Computed values

| formula | symmetry | system | method | remark | result | measured |
|---|---|---|---|---|---|---|
| B1 CY | - | - | r2SCAN | - | enthalpy of formation -0.08 eV per atom | - |
| Br2NbSe2 | C2/m | - | r2SCAN | - | crystallographic density D_x 4.97 g/cm³; signed distance to the hull of all other phases (positive above) -9 meV per atom; E_coh per atom 3.74 eV per atom | - |
| Ba2F2Te | I4/mmm | - | r2SCAN+rVV10 | - | enthalpy of formation -3.40 eV per atom | - |
| intermetallic Ba2Ac4CoIn2 | Immm | - | r2SCAN | - | volume per atom 38.8 Å³ per atom | - |
| BaFe2O2S2 | Fmmm | - | r2SCAN | - | volume per atom 21.6 Å³ per atom | - |
| Co2S7 (cobalt sulfide) | P21/m | - | r2SCAN+rVV10 | - | volume per atom 17.9 Å³ per atom | - |
| intermetallic CaZnAl | P-6m2 | - | r2SCAN | - | enthalpy of formation -0.31 eV per atom | - |
| VReF6 (vanadium rhenium fluoride) | P4/m | - | r2SCAN+U | - | magnetization M 0.00 Bohr magnetons per atom | - |
| O4S2Zr3 | I4/mmm | - | HSE06 | - | calculated smallest valence-to-conduction band separation at the same k-point 2.51 eV | - |
| intermetallic Mn2Be17 | R-3m | transition: Curie | r2SCAN linear response | - | linear-response Curie–Weiss temperature Θ_CW 1814 K; width of the magnon spectrum calculated by linear response 606 meV | - |
| TiVN2 (titanium vanadium nitride) | R-3m | - | a learned potential, which relaxed it where DFT didn't | - | V (MLIP-relaxed) 9.03 Å³ per atom; energy of formation from structural optimisation using only a machine-learning force field -1.433 eV per atom; ML-potential energy above competing phases at the potential's own optimised structure 63 meV per atom | - |
| intermetallic CeGa | Cmcm | - | PBE | - | volume per atom 25.5 Å³ per atom | - |
| NaMn2CrO6 (sodium manganese chromium oxide) | C2/c | - | r2SCAN+U | the magnetic order is undecided | largest site-resolved magnetic moment 2.73 μ_B; saturation magnetic polarisation J_s 0.86 T; energy advantage of parallel spin alignment over the best alternative arrangement 0.0 meV per magnetic atom | - |
| Ni2MnF6 (nickel manganese fluoride) | P42/mnm | double counting: following, kelvin: 600 | PBEsol+DMFT at 600 K, paramagnetic | - | band gap of the paramagnetic state from DMFT 6.6 eV; largest long-time local moment (z component, paramagnetic DMFT) 4.9 μ_B; largest instantaneous local magnetic moment along one axis from DMFT 4.92 μ_B | - |
| intermetallic NaCuGa | Imma | - | the learned potential PET-MAD, at its own relaxed structure and not DFT's | - | V_atom (MLIP) 16.74 Å³ per atom; formation energy calculated with a machine-learned force field (MLFF) -0.046 eV per atom; energy above competing phases from a machine-learned potential 84 meV per atom | - |
| H3Ho3In2Mg3Pd | P-62m | - | r2SCAN | - | crystallographic density D_x 7.01 g/cm³; density of states at the Fermi level 0.186 per eV per atom | - |
| Na2LaAuO3 (sodium lanthanum gold oxide) | P4/mmm | - | HSE06 | - | calculated band-gap energy 2.03 eV | - |
| Li2MoO4 (lithium molybdenum oxide) | P63 | - | PBE | - | magnetization M 0.00 Bohr magnetons per atom | - |
| B4Co9Ge2U3 | P6/mmm | - | r2SCAN | - | crystallographic density D_x 11.18 g/cm³; signed distance to the hull of all other phases (positive above) 31 meV per atom; E_coh per atom 5.40 eV per atom; density of states at the Fermi level 0.36 per eV per atom | - |
| CoCl2 (cobalt chloride) | Fd-3m | - | r2SCAN+rVV10 | - | calculated band-gap energy 1.31 eV | CoCl2 (R-3m): optical gap = 3.35 eV (single crystal, charge-transfer absorption edge) |
| MnO6P2 | I4122 | - | PBE | - | enthalpy of formation -1.96 eV per atom | - |
| intermetallic Fe4CoRhIr2 | R-3m | - | r2SCAN | - | crystallographic density D_x 12.19 g/cm³; signed distance to the hull of all other phases (positive above) 25 meV per atom; E_coh per atom 5.57 eV per atom; density of states at the Fermi level 0.79 per eV per atom | - |
| SrPa2O6 (strontium protactinium oxide) | P-31m | - | r2SCAN | - | magnetization M 0.00 Bohr magnetons per atom | - |
| ZrFe2Si2 | I4/mmm | - | PBE | - | magnetization M 0.00 Bohr magnetons per atom | - |
| CsLi2MnO4 (cesium lithium manganese oxide) | R3m | - | r2SCAN+U | - | calculated band-gap energy 2.03 eV | - |
| C4N4O4Sr2 | P1 | - | r2SCAN+rVV10 | - | enthalpy of formation -1.34 eV per atom | - |
| intermetallic Y3Ga5 | Cmcm | - | PBE | - | volume per atom 21.4 Å³ per atom | - |
| Tl4MoO5 | R3c | - | r2SCAN | - | volume per atom 26.4 Å³ per atom | - |
| Hf2FeCoSb2 | P-4m2 | - | PBE | - | volume per atom 18.9 Å³ per atom | - |
| FLa3Mo4O16 | P-1 | - | r2SCAN+rVV10 | - | bulk modulus 66 GPa | - |
| BN | P63mc | - | r2SCAN+rVV10 | - | calculated band-gap energy 6.04 eV | BN (hexagonal, P63/mmc): band gap = 6.4 eV (approximate) |
| cristobalite-type AsBO4 | I-4 | - | PBE | - | magnetization M 0.00 Bohr magnetons per atom | - |